First-principles data

Compound & Space group & Method & max. ΔG$_{pbx}$ per Mn atom (pH 0, 1.23 to 1.8 V) [eV] \\
\hline
Sn$_{2}$MnO$_{6}$ & P-42$_{1}$m & derived from a Pourbaix diagram (r²SCAN+U, with tabulated energies of ions and oxides) & 1.08 \\